{"formula": "Pb", "sg": "I4/mmm", "experiment": "Pb (Fm-3m): volume 30.33 Å³/atom (diffraction)", "xc": "PET-MAD-S 1.6 (machine-learned potential)", "volume [Å³/atom]": 31.3}
{"formula": "Al5N2PAs2", "sg": "#160", "case": "R3m ordered phase, 20% dissimilar pairs", "xc": "r²SCAN", "volume [Å³/atom]": 17.0}
{"formula": "Co3Pt2Cu2", "sg": "#12", "xc": "GGA-PBEsol", "volume [Å³/atom]": 12.2}
{"formula": "YbSb2O4I", "sg": "#123", "xc": "optPBE-vdW", "volume [Å³/atom]": 17.7}
{"formula": "LaYO3 (lanthanum yttrium oxide)", "sg": "#74", "xc": "r²SCAN", "volume [Å³/atom]": 15.5}
{"formula": "Ga5Al2N5Sb2", "sg": "#160", "xc": "r²SCAN", "volume [Å³/atom]": 15.6}
{"formula": "C5H6N2O4", "sg": "#2", "case": "under an applied pressure of 1.5 GPa", "experiment": "C5H6N2O4 (P-1) at ambient pressure: volume 9.88 Å³/atom (293 K, diffraction)", "xc": "HSE06+D3", "volume [Å³/atom]": 8.7}
{"formula": "Al4SnGeTe2", "sg": "I-4", "case": "-2.4% uniaxial strain along [110]", "xc": "MACE-MPA-0 (machine-learned potential)", "volume [Å³/atom]": 28.7}
{"formula": "Zr3In2Ga", "sg": "#123", "case": "uniaxial strain ε = -2.25% along [100]", "xc": "HSE", "volume [Å³/atom]": 20.5}
{"formula": "OsO4 (osmium tetroxide)", "sg": "#121", "experiment": "OsO4 (C2): volume 16.43 Å³/atom (diffraction)", "xc": "LDA+U", "volume [Å³/atom]": 13.7}
{"formula": "Gd2Ni2In", "sg": "P4/mbm", "xc": "GGA-PBEsol", "volume [Å³/atom]": 19.5}
{"formula": "LiK2F6", "sg": "#189", "xc": "GGA-PBEsol", "volume [Å³/atom]": 13.9}
{"formula": "Hf4Mo", "sg": "#166", "xc": "GGA-PBEsol", "volume [Å³/atom]": 20.0}
{"formula": "Ni6In", "sg": "#148", "xc": "GGA-PBEsol", "volume [Å³/atom]": 11.8}
{"formula": "Mn2Fe3Pt2Ni", "sg": "#25", "xc": "SevenNet-0 (machine-learned potential)", "remark": "not the ground state; doubtful: it relaxed to a cell whose proportions differ from the given one's by over 8%", "volume [Å³/atom]": 12.5}
{"formula": "X2-scandium oxyorthosilicate", "case": "(001) biaxial strain, ε = -0.75%", "xc": "rigid-ion Morse (force field)", "volume [Å³/atom]": 12.0}